compound  symmetry  functional  volume [Å³/atom]  expt.
monoclinic SnGeTe2  Cm, #8  PET-OMat-S (machine-learned potential)  30.8  -
monoclinic hafnium dioxide  -  MACE-MPA-0 (machine-learned potential)  11.8  volume 11.53 Å³/atom (diffraction)
tetragonal WRuO4  P-42_1m, #113  PET-OMat-S (machine-learned potential)  11.3  -
monoclinic ZrHf5C5N  Cm, #8  DFT (PBE)  12.5  -